Calculated properties

| crystal | symmetry | functional | volume per atom [A^3/atom] | experiment |
|---|---|---|---|---|
| SbTeI | C2/m | BEEF-vdW | 40.5 | volume 34.63 Å³/atom (diffraction) |
| CsLu7Se11 | Cmce | PBE | 29.1 | volume 28.19 Å³/atom (293 K, diffraction) |